Computed values

Compound & Space group & Case & Theory & Remark & Result & experimental value \\
\hline
tetragonal ScNb2Si2 & No. 127 & - & DFT (r2SCAN) & - & average DOS within approximately ±0.2 eV of the Fermi level 0.422 states/eV per atom & - \\
monoclinic Ag2Li2ZrO4 & No. 12 & - & DFT (r2SCAN) & - & one-third of the trace of the high-frequency dielectric tensor 4.625; orientationally averaged refractive index in the long-wavelength limit 2.151 & - \\
ZrSn2S4Se2 & Cm & +1.5% biaxial strain in the (010) plane, other dimensions held & rVV10 & - & strain energy 2.548 meV atom⁻¹; average in-plane normal stress (+ tensile, − compressive) 1.048 GPa & - \\
tetragonal V8Pt & No. 139 & - & MACE-MPA-0 (machine-learned potential) & - & bulk elastic modulus 211 GPa & - \\
trigonal SrAl2C2 & No. 164 & ε_biax = +2.4% in the (0001) plane & DFT (r2SCAN) & - & lattice parameter a 3.603 Å; c lattice constant 6.532 Å; theoretical density 3.744 g/cm³; mean nearest-neighbour distance 2.264 Å; minimum distance from Al to its nearest neighbors 2.114 Å; distance from Al to its farthest first-shell neighbor 2.134 Å & - \\
orthorhombic Na3AsS4 (sodium tetrathioarsenate) & No. 31 & - & DFT (PBEsol) & - & formation energy -0.72 eV atom⁻¹ & - \\
GaAlAsSb & Pmc21 & - & hybrid DFT (HSE06) & - & lowest optical-branch frequency at the BZ center (negative for an imaginary mode) 53.96 cm-1 & - \\
monoclinic ScGa2AlO6 & No. 12 & - & DFT (PBEsol) & - & calculated minimum direct energy gap 1.784 eV & - \\
tetragonal Mg3BN3 (magnesium boronitride) & No. 123 & +2.4% [110] uniaxial strain & M06 & - & calculated minimum direct energy gap 2.475 eV & - \\
cubic TaPt3 & No. 221 & - & DFT (r2SCAN) & - & formation energy -0.57 eV atom⁻¹ & - \\
rhombohedral Y2CrN & No. 166 & ε_biax = +1.5% in the (0001) plane & PBEsol+DMFT & - & calculated energy gap 0.00 eV & - \\
trigonal Pd3AgCu2 & No. 164 & - & r2SCAN+D3(BJ) & - & volume 14.0 Å3/atom & - \\
monoclinic Rb2InSbTe4 & No. 10 & lattice fixed to that of Rb2YSbTe4 & DFT (r2SCAN) & without LO-TO splitting & ω_max(Γ) 150 cm-1 & - \\
rhombohedral CdMg2S2Se & No. 160 & P = 2 GPa & DFT (r2SCAN) & - & calculated minimum direct energy gap 2.238 eV & - \\
trigonal RuNi & No. 164 & - & MS-B86bl & - & average DOS within approximately ±0.2 eV of the Fermi level 1.275 states/eV per atom; Fermi velocity averaged over the Fermi surface 2.916 10⁵ m/s & - \\
Pb3Si5 & Cm & - & MACE-MPA-0 (machine-learned potential) & - & bulk elastic modulus 46 GPa & - \\
tetragonal Pb4Bi2O & No. 139 & lattice fixed to that of Ca4Bi2O & DFT (r2SCAN) & - & mean nearest-neighbour distance 2.700 Å; average Pb-site bond length (first coordination sphere) 2.498 Å & - \\
orthorhombic In2GaBSb2P2 & No. 25 & - & DFT (PBEsol) & - & average DOS within approximately ±0.4 eV of the Fermi level 0.160 states/eV per atom; highest phonon frequency at q = 0 for the cell used in the calculation 534.5 cm-1; excess enthalpy over a mechanical mixture of Pmm2 In2GaBSb4 and Pmm2 In2GaBP4 73.54 meV atom⁻¹ & - \\
tetragonal Sr2CaCu & No. 99 & - & DFT (PBEsol) & doubtful & average DOS within approximately ±0.2 eV of the Fermi level 0.964 states/eV per atom; Fermi velocity averaged over the Fermi surface 2.987 10⁵ m/s & - \\
orthorhombic Cd3S2Se & No. 71 & P = 0.5 GPa & hybrid DFT (HSE06) & - & lowest optical-branch frequency at the BZ center (negative for an imaginary mode) 58.89 cm-1 & - \\
tetragonal ordered HgSn0.5Si0.5As2 & No. 82 & ε_biax = +1% in the (001) plane & r2SCAN+rVV10 & - & volume 26.1 Å3/atom & - \\
NaRhSe2 & R-3m & - & DFT (PBEsol) & - & lowest optical-branch frequency at the BZ center (negative for an imaginary mode) 111.7 cm-1 & - \\
wurtzite gallium monophosphide & No. 186 & +0.8% [11-20] uniaxial strain & DD-RSH-CAM & - & calculated minimum direct energy gap 2.128 eV & GaP (P63mc): band gap = 2.19 eV (nanostructure, film, 10 K, photoluminescence excitation) \\
FePt3 & I4/mmm & - & DFT (r2SCAN) & - & lowest optical-branch frequency at the BZ center (negative for an imaginary mode) 96.45 cm-1 & - \\
monoclinic Y3Zr3Sb5As & No. 8 & - & HSE12 & - & average DOS within approximately ±0.4 eV of the Fermi level 0.393 states/eV per atom; excess enthalpy over a mechanical mixture of R-3m YZrSb2 and R-3m YZrAs2 9.631 meV atom⁻¹ & - \\
monoclinic NiPt & No. 12 & - & AM05 & - & net magnetization 0.52 μ_B/atom & NiPt (disordered, Fm-3m): saturation moment per atom = 0.25 μB (disordered, vibrating sample magnetometer) \\
monoclinic K2ThCu2S4 & No. 12 & under biaxial strain of +1.5% in the (100) plane, other dimensions fixed & DFT (r2SCAN) & - & static εr 11.5 & - \\
trigonal PdPtSb2 & No. 164 & - & OFR2 & - & average DOS within approximately ±0.4 eV of the Fermi level 0.487 states/eV per atom & - \\
cubic FrNbN2 & No. 227 & - & DFT (r2SCAN) & - & lattice parameter a 8.924 Å; theoretical density 6.429 g/cm³; mean nearest-neighbour distance 2.374 Å & - \\
WMoAl10 & P312 & - & DFT (r2SCAN) & - & formation energy -0.23 eV atom⁻¹ & - \\
orthorhombic TaPt2 & No. 63 & applied [001]–[100] shear of +1.5% & DFT (LDA) & - & calculated energy gap 0.00 eV & - \\
monoclinic Co2SbAsS2 & No. 4 & +3% [001] uniaxial strain & rev-vdW-DF2 & - & strain energy 11.12 meV atom⁻¹; applied uniaxial stress (σ > 0 for tension) 7.584 GPa & - \\